Calculated properties

1. hexagonal Mo2ScB6 [P6/mmm, hexagonal]: r2SCAN cell volume per atom 9.0 Å^3/atom
2. tetragonal ZnHg2SnTe4 [P-4m2, tetragonal]: PET-MAD-S 1.6+D3(BJ) (machine-learned potential) cell volume per atom 35.3 Å^3/atom
3. orthorhombic HgLi2GeS2Se2 [Fmm2, orthorhombic], +2% biaxial strain in the (001) plane: CHGNet 0.3.0 (machine-learned potential) cell volume per atom 24.4 Å^3/atom
4. hexagonal GaLiLa [P63/mmc, hexagonal]: LDA cell volume per atom 21.5 Å^3/atom
5. cubic InFeRuTa [F-43m, cubic]: PBEsol cell volume per atom 14.8 Å^3/atom
6. C15 Ni2Pu [Fd-3m, cubic]: HSE06 (remark: doubtful) cell volume per atom 15.4 Å^3/atom; vs experiment: volume 15.29 Å³/atom (diffraction)
7. Zn2Sn2SSeTe2 [R3m]: PBEsol cell volume per atom 23.6 Å^3/atom
8. Mg2YAsO6 [R3], R3 order with 54% unlike pairs: PBEsol cell volume per atom 10.6 Å^3/atom
9. orthorhombic AlGeNO2 [Imma, orthorhombic]: r2SCAN cell volume per atom 9.3 Å^3/atom
10. monoclinic Sr2HgPBi [P21/m, monoclinic]: PBEsol cell volume per atom 31.7 Å^3/atom
11. Cs2KGaF6 [Fm-3m]: MACE-MPA-0 (machine-learned potential) cell volume per atom 19.1 Å^3/atom
12. tetragonal Ag2O [P42/mnm, tetragonal]: r2SCAN cell volume per atom 15.8 Å^3/atom; vs experiment: Ag2O (Pn-3m): volume 17.98 Å³/atom (diffraction)
13. monoclinic C6Cl2N2S4 [P21/c, monoclinic], at 2 GPa: rVV10 cell volume per atom 15.1 Å^3/atom; vs experiment: C6Cl2N2S4 (P21/c) at ambient pressure: volume 16.90 Å³/atom (293 K, diffraction)
14. tetragonal Ti4O5 [I4/m, tetragonal], -1% biaxial strain in the (100) plane: HSE06 cell volume per atom 9.9 Å^3/atom
15. BaCaY4O8 [F-43m]: MACE-MPA-0 (machine-learned potential) cell volume per atom 17.2 Å^3/atom
16. α-GeSe [Pnma], -1.5% uniaxial strain along [010]: r2SCAN+rVV10 cell volume per atom 23.8 Å^3/atom; vs experiment: unstrained GeSe (Pnma): volume 22.57 Å³/atom (diffraction)